DFT results

B2 ScCu by r2SCAN+D4 -> volume 16.8 Å³ per atom; vs measured: volume = 17.26 Å³/atom (diffraction)